[optB88-vdW] In3Al2N2P3(11-20) surface (space group R3m), film thickness 3.8 Å: VBM depth below vacuum = 5.65 eV
[PBEsol+DMFT] MgMnIn4Se7S (space group Cm): largest long-lived d-shell local moment in the paramagnetic state = 4.445 Bohr magnetons, largest equal-time local magnetic moment of any d shell = 4.493 Bohr magnetons
[rVV10] ZrTe2 (space group R-3m), two-dimensional crystal, 4L (remark: doubtful): work function Φ = 5.01 eV
[PBEsol] SrMoF6(110) surface (space group I4/m), film thickness 4.3 Å: magnetic moment per atom = 0.25 μB/atom
[PBEsol] Zr6C4NO (space group C2/m): formation energy = -1.47 eV atom⁻¹
[PBEsol] MoRh4Pt4 (space group I4/mmm), neutral Pt vacancy, 27-atom cell: density of states within about 0.4 eV of the Fermi energy = 0.955 states/eV per atom
[optB88-vdW] Ga3Al5P8 (space group R3m), neutral gallium vacancy defect (site 3 of 3), vs. pure elements, 48 atoms/cell (remark: doubtful: it includes the strain energy of another functional's geometry): energy of formation = 4.32 eV
[SevenNet-l3i5+D3(BJ) (machine-learned potential)] CaLaAgTe3 (space group P2_1/m): bulk elastic modulus = 37 GPa
[rVV10] TiSn2TaS8 (space group P2/m), two-dimensional crystal, 3L (remark: doubtful: the cells may differ in a second way, such as a distortion that only some of them made, so their differences needn't come from the stated change): cleavage energy = 0.39 J/m^2
[PBEsol] Pd6InBi2 (space group P-62m): mean atomic volume = 17.6 A^3/atom
[LDA] NiCu2Al2 (space group R3m), Sn substituting for Al (next to 6 Al and 6 Cu), 1 in 14 (remark: doubtful: it includes the strain energy of another functional's geometry): substitutional energy = 1.39 eV
[r²SCAN+SOC] Hf10Ga6C (space group P-31m): density of states within about 0.4 eV of the Fermi energy = 0.613 states/eV per atom
[HSE06] Zn3N2 (space group Ia-3): calculated largest energy gap near the Fermi level = 0.890 eV, calculated gap between the highest occupied and lowest unoccupied levels = 0.890 eV; vs experiment: Zn3N2 (cubic anti-bixbyite, Ia-3): optical gap = 1.31 eV (film, optical transmittance and reflectance)
[PBEsol] HfCu4Zn4(100) surface (space group I4/mmm), film thickness 12.6 Å: E_surf = 1.68 J/m^2
[OFR2] TaWSe4 (space group Pmma), neutral W vacancy, 24-atom cell, from the pure elements (remark: doubtful: it includes the strain energy of another functional's geometry): energy of formation = 3.35 eV
[HISS+SOC] UO2F2 (space group R-3m): calculated minimum vertical band gap = 5.936 eV